Computed values

| compound | space group | case | functional | remark | result | lab value |
|---|---|---|---|---|---|---|
| Li$_2$HfMoO$_6$ | R3, No. 146 | - | PET-OMAD-S (machine-learned potential) | without LO-TO splitting | highest phonon wavenumber at q = 0 (without LO–TO splitting) 857 cm^-1 | - |
| SnSi$_4$C$_2$Ge$_3$ | Cm, No. 8 | uniaxially strained by +2% along [001], zero transverse strain | DFT (PBEsol) | - | D(E) averaged from about 0.2 eV below to about 0.2 eV above E$_F$ 0.070 states/eV per atom; E(ε) − E(0) 4.890 meV per atom; uniaxial stress σ (positive in tension) 4.535 GPa | - |
| LaMnSi$_2$ | Cmcm, No. 63 | (100)-plane biaxial strain: -1% | DFT (PBEsol) | - | magnetic moment 0.45 μB/atom | unstrained LaMnSi2 (Cmcm): saturation moment per atom 0.45 μB (powder, 4.2 K, magnetisation extrapolated to infinite field) |
| Al2InGaN4 | P4/mmm | at 2 GPa | AM05 | - | theoretical band gap E$_g$ 1.06 eV | - |
| corundum-type gallium oxide | - | - | HSE06@PBE | - | theoretical band gap E$_g$ 4.40 eV | band gap 5.1 eV (α, corundum) |
| In$_2$SeS | - | freestanding sheet, in-plane uniaxial ε = +2%, ⊥ shortest lattice translation | PBEsol+D3 | doubtful | hole conductivity effective mass (directional harmonic mean) 2.847 m_0 | - |
| MgHgF$_4$ | Cmmm, No. 65 | (100)-plane biaxial strain: +0.8% | DFT (PBE) | - | volume per atom 14.5 Å^3/atom | - |
| chalcopyrite copper gallium telluride | I$\bar{4}$2d, No. 122 | - | DFT (PBE) | - | mass per unit volume 5.699 g/cm^3; mean nearest-neighbour distance 2.617 Å; a 6.098 Å; cell parameter along the c axis 12.17 Å; mean distance between the tellurium site and the 4 closest atoms 2.640 Å | density 5.99 g/cm³ (chalcopyrite), a = 5.99, c = 11.9 Å |
| NbW$_2$MoS$_8$ | P3m1, No. 156 | (0001)-plane biaxial strain: -1% | GFN1-xTB (tight binding) | - | D(E) averaged from about 0.4 eV below to about 0.4 eV above E$_F$ 0.253 states/eV per atom; E(ε) − E(0) 2.040 meV per atom; half-trace of the in-plane stress tensor (compression negative) -2.083 GPa | - |
| NbWMo$_2$ | Cmm2, No. 35 | +3% [100] uniaxial strain | PET-OMat-S (machine-learned potential) | - | E(ε) − E(0) 13.90 meV per atom; uniaxial stress σ (positive in tension) 8.906 GPa | - |
| AgCu$_2$Ga | P4/mmm, No. 123 | ε$_{biax}$ = +3% in the (001) plane, all other strains zero | MACE-MPA-0 (machine-learned potential) | doubtful: it relaxed to a cell whose proportions differ from the given one's by over 8% | E(ε) − E(0) 14.85 meV per atom; half-trace of the in-plane stress tensor (compression negative) 5.095 GPa | - |
| Mg$_3$ZnCd$_2$S$_3$Se$_3$ | Cm, No. 8 | +3% [010] uniaxial strain | r2SCAN meta-GGA | - | hole conductivity effective mass (directional harmonic mean) 0.473 m_0; E(ε) − E(0) 3.522 meV per atom; uniaxial stress σ (positive in tension) 1.567 GPa | - |
| HfMoN$_2$ | P$\bar{6}$m2, No. 187 | - | optB88-vdW | - | volume per atom 12.8 Å^3/atom | - |
| W$_3$MoS$_8$ | Imm2, No. 44 | (010)-plane biaxial strain: -3% | GFN1-xTB (tight binding) | doubtful | electron effective mass m* 0.90 m_0 | - |
| ZnSnO$_3$ (zinc metastannate) | R32, No. 155 | geometry optimized from trigonal R32 | rigid-ion Morse (force field) | - | stiffness matrix element C44 74.50 GPa; VRH Poisson's ratio 0.296; polycrystalline longitudinal elastic wave velocity v$_l$ 6.139 km/s; transverse sound velocity v$_t$ of the polycrystalline aggregate 3.306 km/s; θ$_D$^el 491.9 K | - |
| Cu$_2$ZnGeTe$_4$ | I$\bar{4}$2m, No. 121 | (100)-plane biaxial strain: +2% | PBE+D3(BJ) | - | E(ε) − E(0) 4.124 meV per atom; half-trace of the in-plane stress tensor (compression negative) 1.232 GPa | - |
| CuC5N3H4S | P21 | - | PBE+D3(BJ) | - | electron effective mass m* 6.09 m_0 | - |
| TaNbO$_5$ | Cmcm, No. 63 | pressurized to 8 GPa | DFT (PBE) | doubtful | electron effective mass m* 0.53 m_0 | - |
| PtWS$_4$ | P2/m, No. 10 | - | rev-vdW-DF2 | - | mean distance between the tungsten site and the 6 closest atoms 2.422 Å | - |
| ScAl$_3$O$_6$ | R3, No. 146 | - | DFT (PBEsol) | - | static relative permittivity 12.9 | - |
| CdLa4OS6 | P63mc, hexagonal | - | PET-OMat-S (machine-learned potential) | - | lowest zone-center optical phonon frequency (negative if imaginary) 32.22 cm^-1 | - |
| BaCaNb2O6 | Pmmm | on the lattice of BaCaTi2O6 | DFT (PBEsol) | - | D(E) averaged from about 0.2 eV below to about 0.2 eV above E$_F$ 0.223 states/eV per atom | - |
| NaO2 | P42/mnm | - | PW91 | - | D(E) averaged from about 0.2 eV below to about 0.2 eV above E$_F$ 1.727 states/eV per atom | - |
| Ga5P2As3 | R3m | +0.75% uniaxial strain along [11-20] | DFT (PBEsol) | - | electron effective mass m* 0.06 m_0 | - |
| CO$_2$ (carbon dioxide) | R32, No. 155 | - | DFT (PBE) | - | ΔE$_f$ -0.79 eV per atom | - |
| β-pyrochlore CsOs$_2$O$_6$ | - | pressurized to 3 GPa | r2SCAN meta-GGA | - | D(E) averaged from about 0.4 eV below to about 0.4 eV above E$_F$ 0.566 states/eV per atom | - |
| W$_2$MoPd$_3$Si$_3$ | I4mm, No. 107 | - | PET-MAD-S 1.6 (machine-learned potential) | doubtful: it relaxed to a cell whose proportions differ from the given one's by over 8% | ΔE$_f$ -0.06 eV per atom | - |
| Mg$_3$SeTe$_2$ | Imm2, No. 44 | +1.5% [100] uniaxial strain | DFT-LDA | - | E(ε) − E(0) 0.718 meV per atom; uniaxial stress σ (positive in tension) 0.591 GPa | - |
| HfSnO4 | P-4m2 | - | SevenNet-l3i5 (machine-learned potential) | - | volume per atom 11.7 Å^3/atom | - |
| delta-molybdenum mononitride | P6$_3$mc, No. 186 | (0001)-plane biaxial strain: -1% | DFT (PBE) | - | a 5.686 Å; cell parameter along the c axis 5.692 Å; mass per unit volume 9.165 g/cm^3; mean nearest-neighbour distance 2.142 Å; distance from molybdenum to the closest atom in its first coordination shell 2.125 Å; longest Mo–X distance (X = first-shell neighbor) 2.221 Å | unstrained MoN (hexagonal): density 9.18 g/cm³ (theoretical density); unstrained MoN (hexagonal, P63mc): a = 5.725, c = 5.608 Å (superstructure cell with doubled axes) |
| MnFePt6 | P4/mmm | +1.6% biaxial strain in the (100) plane, other dimensions held | DFT (PBE) | - | D(E) averaged from about 0.2 eV below to about 0.2 eV above E$_F$ 0.815 states/eV per atom; degree of spin polarisation around E$_F$ 3.46 %; largest on-site spin moment 3.854 Bohr magnetons | - |
| Sc$_3$BSn | Pm$\bar{3}$m, No. 221 | - | DFT (PBEsol) | - | a 4.600 Å; mass per unit volume 4.510 g/cm^3; mean nearest-neighbour distance 2.491 Å; distance from boron to the closest atom in its first coordination shell 2.300 Å; longest B–X distance (X = first-shell neighbor) 2.300 Å | a = 4.571 Å (diffraction) |